DFT results

When RbBiF6 in P312 is calculated with DFT-HSE06, the calculated lowest direct bandgap is 5.90 eV, the mass per unit volume is 3.58 g/cm³ and the E_compound − E_competing phases is 7 meV atom⁻¹.
We ran DFT-HSE06 on SrO in Cm and found that its calculated lowest direct bandgap is 2.24 eV. When SrO (phase not stated) is measured, the smallest direct gap is 5.79 eV (2 K, at X).
When LiLuBr2Cl2 in P2/c is calculated with DFT-HSE06, the calculated lowest direct bandgap is 5.32 eV.
We ran DFT-HSE06 on Y3O3(BO3) in R3c and found that its calculated lowest direct bandgap is 4.68 eV and its mass per unit volume is 4.51 g/cm³.
When Li2Be(CO3)2 in P1 is calculated with DFT-HSE06, the calculated lowest direct bandgap is 6.91 eV and the mass per unit volume is 2.23 g/cm³.
We ran DFT-HSE06 on HfS3 in P2_1/m and found that its calculated lowest direct bandgap is 2.03 eV. In experiments on HfS3 (monoclinic ZrSe3-type, P21/m), the smallest direct gap is 2.3 eV (nanostructure, UV-vis-NIR absorption).
When K4NiSn4 in P4_2/n is calculated with DFT-HSE06, the calculated lowest direct bandgap is 0.79 eV.
When olivine FePO4 in Pnma is calculated with r²SCAN+U, the calculated lowest direct bandgap is 2.35 eV.
We ran DFT-HSE06 on inverse perovskite LiBaF3 and found that its calculated lowest direct bandgap is 8.73 eV, its mass per unit volume is 5.24 g/cm³ and its E_compound − E_competing phases is 18 meV atom⁻¹. In experiments on LiBaF3 (Pm-3m), the band gap is 9.8 eV and the density is 5.2 g/cm³.
When Li4Fe5(PO4)6 in P-1 is calculated with r²SCAN+U, the calculated lowest direct bandgap is 1.40 eV.
When K2AuAlAs2 in Ibam is calculated with DFT-HSE06, the calculated lowest direct bandgap is 2.15 eV.
We ran DFT-HSE06 on LiY2TeBr5 in P1 and found that its calculated lowest direct bandgap is 2.93 eV.
We ran DFT-HSE06 on gamma-InSe in R3m and found that its calculated lowest direct bandgap is 0.99 eV. Experimentally, it has a smallest direct gap of 1.35 eV (rhombohedral).
We ran r²SCAN+rVV10 on Li3HoBr6 in C2/m (remark: 4f levels left out) and found that its calculated lowest direct bandgap is 4.68 eV.
We ran DFT-r2SCAN on MoN2 in P6_3/mmc and found that its calculated lowest direct bandgap is 1.31 eV.
We ran r²SCAN+U on Ba3Fe2O7 in Cmce and found that its calculated lowest direct bandgap is 0.53 eV.
We ran r²SCAN+rVV10 on Rb2CdO2 in Pbcn and found that its calculated lowest direct bandgap is 1.85 eV.
We ran DFT-r2SCAN on Cs2NaCoI6 in Fm-3m and found that its calculated lowest direct bandgap is 0.59 eV.
We ran DFT-HSE06 on K2PdSe2 in Immm and found that its calculated lowest direct bandgap is 2.37 eV.
We ran DFT-HSE06 on CaZnAs2 in Imm2 and found that its calculated lowest direct bandgap is 0.64 eV.
We ran DFT-HSE06 on SrAc2Te4 in C2/m and found that its calculated lowest direct bandgap is 2.48 eV.
We ran DFT-HSE06 on BAsO3 in Cc and found that its calculated lowest direct bandgap is 5.67 eV.
We ran DFT-HSE06 on BaMg2P2 in Pnma and found that its calculated lowest direct bandgap is 1.86 eV.
We ran DFT-r2SCAN on EuTiO3(OH) in C2/m and found that its calculated lowest direct bandgap is 0.56 eV.